Computed values

Compound & Symmetry & System & observed & Theory & Result \\
\hline
Rb2SnCl2I4 & C2/m & - & - & r²SCAN & direction-averaged hole mass m$_h$ (harmonic mean) 0.896 m0 \\
TiNi$_5$ & Cmmm, No. 65 & - & - & GGA-PBEsol & softest optical mode frequency at q = 0 (negative if unstable) 186.7 1/cm \\
CdAu$_{2}$Ce & Fm$\bar{3}$m, No. 225 & - & - & v2-sregTM & magnetization M 0.25 μB per atom \\
Ta2O5 & Cmmm & started as Cmmm & Ta2O5 (Amm2): band gap = 4.0 eV (powder, diffuse reflectance) & r²SCAN & calculated minimum direct band gap 3.321 eV \\